Simulation summary

## Zr4Al3C6 (P63/mmc), (10-10) surface, ending in half a plane of Zr4C2 over Zr2Al3C5
r2SCAN results
azimuthally averaged tensile surface stress: -1.5 N/m

## monoclinic Rh2SeSCl2 (Cm, No. 8)
r2SCAN+rVV10 results
d_interlayer (bulk): 5.55 Å
closest atomic contact between neighboring layers: 3.42 Å

## cubic ScN
r2SCAN results
theoretical E_g: 0.3 eV
observed: band gap 1.2 eV (rock salt, ARPES)

## wurtzite-derived MgGeN2, neutral Mg vacancy (VMg), magnesium chemical potential at its upper limit
r2SCAN results
E_f: 7.0 eV

## InP, Ar(i) diffusion, neutral
RPA+ on HSE06's orbitals results
E_mig for diffusion in three dimensions: 1.04 eV

## orthorhombic BeZn2O3 (Imm2, No. 44), Li incorporated on the Be sublattice (LiBe)
r2SCAN with HSE06 band edges results
remark: further charges may be stable
acceptor ionization energy (0/-): 0.67 eV
trap depth E_c − E_t (0/-): 2.90 eV

## monoclinic ZrO2 (P21/c, No. 14), Ge-Cl pair (GeZr–ClO)
PBE0 results
binding energy E_b for Cl(O)^• + Ge(Zr)^× ⇌ (Cl(O)-Ge(Zr))^• (positive means attraction): 1.29 eV
binding energy E_b for Cl(O)^• + Ge(Zr)′′ ⇌ (Cl(O)-Ge(Zr))′ (positive means attraction): 1.06 eV

## monoclinic Zn3CaO4 (Cm, No. 8), Li incorporated on the Ca sublattice (LiCa)
r2SCAN with HSE06 band edges results
ZPL energy for electron capture by the 0 charge state: 1.79 eV
d_FC (electron capture, initial charge state 0): 0.84 eV
mean phonon energy E_ph for capture of an electron by the 0 charge state: 52 meV
S (Huang–Rhys, lower bound) for e⁻ capture at q = 0: 16.1
classical barrier height E_b for radiationless electron capture at defect charge 0: 0.27 eV
PL peak position for radiative electron capture by the 0 charge state: 0.95 eV

## CuGa0.9Sc0.1O2 (R-3m, No. 166), random-alloy phase
r2SCAN results
⟨d_NN(Sc–O)⟩: 2.09 Å
⟨d_NN(Ga–O)⟩: 1.99 Å

## Au4Al (P213), neutral Au vacancy, site 12b at 0.03 0.86 0.7, Au-rich
r2SCAN results
defect formation energy (no ionic relaxation): 0.59 eV

## Rh2O3(II)-type Ga2O3, self-trapped hole polaron
r2SCAN results
polaron stabilization energy: 0.76 eV
E_t − E_v: 2.06 eV
lattice distortion energy: 1.30 eV

## orthorhombic Zn4Ca3Si4 (100) (Immm, No. 71), terminated by Zn4Ca3Si4 over Zn4Ca3Si4
r2SCAN results
specific surface energy: 1.2 J/m^2

## monoclinic HfO2 (P21/c), C on O's site next to Mg on Hf's site
HSE06 results
net magnetic moment of the defect with charge +2: 0 μ_B
net magnetic moment of the defect with charge +1: 1 μ_B
net magnetic moment of the defect with charge 0: 2 μ_B
net magnetic moment of the defect with charge -2: 0 μ_B
net magnetic moment of the defect with charge -4: 0 μ_B

## VRuAs (F-43m), (311) surface, ending in Ru over As and, on the other side, ending in V over As
r2SCAN results
averaged surface energy E_surf: 1.90 J/m^2
mean tensile surface stress τ (in-plane average): 1.4 N/m

## 3C-SiC, N(i) diffusion, neutral, unpaired electrons: 1
r2SCAN results
barrier to long-range migration in three dimensions: 2.18 eV

## anorthite (CaAl2Si2O8) (P-1), interstitial H, in the growth that favours it most
r2SCAN with HSE06 band edges results
energy of defect formation with the Fermi level at the gap centre: 0.95 eV

## D03 Co3Fe (111), terminated by a half-occupied layer of Fe over Co
r2SCAN results
specific surface energy: 2.7 J/m^2

## monoclinic Ir2SnS5 (001) (P2/m, No. 10), terminated by S over Sn
r2SCAN+rVV10 results
E_cleav: 19.6 meV/Å²
azimuthally averaged tensile surface stress: 0.2 N/m

## tetragonal SnGa2MgAs4 (I-42m, No. 121), Al incorporated on the Sn sublattice (AlSn), growth conditions giving the lowest defect formation energy
r2SCAN+rVV10 with HSE06 band edges results
formation energy in the +1 charge state with the Fermi level at the valence band maximum: 1.36 eV
formation energy in the 0 charge state with the Fermi level at the valence band maximum: 0.96 eV
formation energy in the -1 charge state with the Fermi level at the valence band maximum: 0.99 eV

## monoclinic In6S7 (P21/m, No. 11), H interstitial (H(i)), growth conditions giving the lowest defect formation energy
r2SCAN with HSE06 band edges results
remark: further charges may be stable
formation energy in the +1 charge state with the Fermi level at the valence band maximum: 0.96 eV
formation energy in the -1 charge state with the Fermi level at the valence band maximum: 2.53 eV

## orthorhombic ZnCdS2 (Pna21, No. 33), Li incorporated on the Cd sublattice (LiCd), growth conditions giving the lowest defect formation energy
r2SCAN with HSE06 band edges results
formation energy in the +1 charge state with the Fermi level at the valence band maximum: 0.94 eV
formation energy in the 0 charge state with the Fermi level at the valence band maximum: 1.18 eV
formation energy in the -1 charge state with the Fermi level at the valence band maximum: 1.47 eV

## rhombohedral alite (Ca3SiO5), Al incorporated on the Si sublattice (AlSi), at (0, 0, 0.66), Wyckoff 3a
r2SCAN with HSE06 band edges results
remark: further charges may be stable; The perfect crystal gains by a distortion that a defect or a carrier set off in another calculation, so it is probably unstable at 0 K, and these numbers are for the undistorted form
number of unpaired electrons in the 0 charge state: 1
number of unpaired electrons in the -1 charge state: 0.00

## tetragonal AgKO (I4/mmm, No. 139), Ag vacancy (VAg)
r2SCAN with HSE06 band edges results
acceptor ionization energy (0/-): 1.39 eV
trap depth E_c − E_t (0/-): 1.55 eV

## orthorhombic GaLa3O6 (Cmc21, No. 36), Ga self-interstitial (Ga(i)), growth conditions giving the lowest defect formation energy
r2SCAN with HSE06 band edges results
remark: further charges may be stable
energy of defect formation with the Fermi level at the gap centre: 2.50 eV

## α-BeI2 (Ibam), Cu on Be's site
r2SCAN+rVV10 with HSE06 band edges results
300 K emission peak width (FWHM) for capture of a CBM electron by the 0 charge state: 0.28 eV

## tetragonal Ni5Co (001) (P4/mmm, No. 123), terminated by Ni over Ni, Ni and Co and, on the other side, terminated by Ni over Ni and Co
r2SCAN results
averaged surface energy E_surf: 2.60 J/m^2
mean tensile surface stress τ (in-plane average): 2.5 N/m

## SrZnSbBr (R-3m)
HSE06 results
theoretical bandgap in the monolayer limit: 0.74 eV

## tetragonal BiIn2Sb (101) (I-42d, No. 122), terminated by Bi over In
r2SCAN+rVV10 results
work function: 4.4 eV

## MgP4 (P21/c), (010) surface, ending in P over P, from the bulk band edges
HSE06 results
ionisation energy: 5.5 eV

## monoclinic KHC2O4 (10-2) (P21/c, No. 14), terminated by O over C, from the bulk band edges
HSE06 results
CBM depth below vacuum: 2.8 eV

## monoclinic InSb2S4Cl (C2/m, No. 12), In vacancy (VIn)
r2SCAN+rVV10 with HSE06 band edges results
remark: further charges may be stable
ZPL energy for electron capture by the +2 charge state: 1.49 eV
d_FC (electron capture, initial charge state +2): 0.72 eV
mean phonon energy E_ph for capture of an electron by the +2 charge state: 25 meV
S (Huang–Rhys, lower bound) for e⁻ capture at q = +2: 29.2
classical barrier height E_b for radiationless electron capture at defect charge +2: 0.21 eV
PL peak position for radiative electron capture by the +2 charge state: 0.77 eV

## rhombohedral Cd4SeS3 (R3m, No. 160), antisite S on the Cd sublattice (SCd), at (0, 0, 0.5), Wyckoff 3a
r2SCAN+rVV10 with HSE06 band edges results
remark: further charges may be stable
number of unpaired electrons in the +1 charge state: 1
number of unpaired electrons in the 0 charge state: 0.00
number of unpaired electrons in the -1 charge state: 1
number of unpaired electrons in the -2 charge state: 0.00